Calculated properties

| crystal | space group | system | functional | remark | theoretical energy gap [eV] | experiment |
|---|---|---|---|---|---|---|
| AlZnSc2 | P4/mmm | - | HSE06 | - | 0.00 | - |
| dithallium pentasulfide | C2/m | - | HSE06 | - | 0.85 | Tl2S5 (phase not stated): band gap = 1.5 eV |
| Cr2VTa5 | I4/mmm | +3% (110) biaxial strain | r2SCAN | - | 0.00 | - |
| silver chromium thiophosphate | P2/c | +2.4% axial strain along [001] at fixed cross-section | rev-vdW-DF2 | not the ground state | 0.71 | unstrained AgCrP2S6 (P2/c): optical gap = 1.32 eV (300 K, absorption onset from transmission and reflection) |
| MnZnF4 | P21212 | - | r2SCANh | - | 3.24 | - |
| LuLiO2 | I4_1/amd | +1.5% (110) biaxial strain | HSE06 | - | 5.59 | - |
| rhombohedral vanadium trioxide | - | at 3 GPa | r2SCAN | - | 0.00 | V2O3 (phase not stated) at ambient pressure: band gap = 0.66 eV (low-temperature insulating phase) |
| germanium carbide | P-6m2 | - | GFN1-xTB (tight binding) | - | 0.00 | - |
| Ti2N2S | Cmc2_1 | - | PBEsol | - | 1.33 | - |
| AlIn3GaN5 | R3m | fixed ScIn3AlN5 cell | HISS | - | 1.81 | - |
| Zn3MgS3Se | Cm | - | evGW0@r2SCAN | - | 3.75 | - |
| CuK2Rb3AsP | R-3m | R-3m chemical order, 100% hetero-pairs | r2SCAN | - | 1.25 | - |
| NiPt6Mn | P4/mmm | - | HISS | - | 0.00 | - |
| Pt3ZrS4Se4 | P3m1 | at 1 GPa | rMS-RPBEl | - | 0.00 | - |
| CuCo2W | I4/mmm | at 5 GPa | LAK | - | 0.00 | - |
| molybdic oxide | Cmcm | +1% axial strain along [010] at fixed cross-section | rev-vdW-DF2 | doubtful: the gap is so narrow that the bands may be crossed or inverted | 0.06 | unstrained MoO3 (Pnma): band gap = 2.9 eV (crystalline) |
| Al2CdMn | I4/mmm | fixed MnGaAl2 cell | PBEsol+SOC | - | 0.00 | - |
| NaSr2O2I | R-3m | fixed Sr2AgO2I cell | HSE06 | - | 2.71 | - |
| Ti3Mo5 | Imm2 | - | PBEsol | - | 0.00 | - |
| Sn3In3Au4 | P3m1 | - | HSE06 | - | 0.00 | - |
| AgGaGeSe4 | I-4 | - | r2SCANh | - | 2.18 | Ag0.5Ga0.5Ge0.5Se2 (alloy, I-42d): band gap = 2.01 eV (UV-Vis diffuse reflectance) |
| SnCa6Sr6Si5 | P-6 | (0001) biaxial strain, ε∥ = +1.5%, ε⊥ = 0 | HSE06 | - | 0.36 | - |
| BeCd4S5 | I-4m2 | - | HSE06 | - | 2.48 | - |
| C8H18N2Te4 | C2/m | +1.5% (100) biaxial strain | HSE12 | - | 1.53 | - |
| γ′-trinickel aluminide | - | (001) biaxial strain, ε∥ = +2%, ε⊥ = 0 | AM05 | - | 0.00 | unstrained Ni3Al (Cu3Au type, Pm-3m): band gap = 0 eV (a metal, no gap) |
| C10H6Se2 | P-1 | -1% (001) biaxial strain | r2SCAN | - | 2.47 | - |
| SnMg6O8 | Fm-3m | - | MS2 | - | 4.25 | - |
| C6H4ClP3 | P-1 | - | HISS | - | 1.16 | - |
| PtZr2S6 | P-3m1 | - | rev-vdW-DF2 | - | 0.44 | - |
| Bi2CuKRb2Cs2 | R-3m | - | PBEsol+D3 | - | 0.23 | - |
| YCa3NP2 | Immm | +0.75% uniaxial strain parallel to [001] | HSE06 | - | 1.38 | - |
| MnCs2Cl5Br | I4mm | ↑↑↓ spin order | PBEsol | - | 1.26 | - |